## wurtzite-derived zinc antimony nitride
DFT-PBEsol results
volume: 13 Å³ per atom

## Co2B (dicobalt boride) (I4/mcm), at 8 GPa
DFT-PBEsol results
volume: 8 Å³ per atom
experiment: Co2B (I4/mcm) at ambient pressure: volume = 8.85 Å³/atom (diffraction)

## NbMoSi4C6 (P3m1)
TM results
volume: 11 Å³ per atom

## HfZrLiZn (P4mm)
DFT-PBEsol results
volume: 18 Å³ per atom

## TiTe2S (P2_1/m)
rVV10 results
volume: 25 Å³ per atom

## ScPdGa (P-6m2)
WC results
volume: 17 Å³ per atom

## ordered K0.5Li0.5BeP (C2/m)
r²SCAN+rVV10 results
volume: 17 Å³ per atom

## Sn3SeS5 (R3)
DFT (LDA) results
volume: 22 Å³ per atom

## NiAl2 (P-62m)
DFT (LDA) results
volume: 13 Å³ per atom

## ScRhZn2Cd2 (Imm2)
AM05 results
volume: 17 Å³ per atom

## antiperovskite Y3AlC
DFT-PBEsol results
volume: 23 Å³ per atom

## CdAgBi (P6_3mc)
SevenNet-0 (machine-learned potential) results
volume: 26 Å³ per atom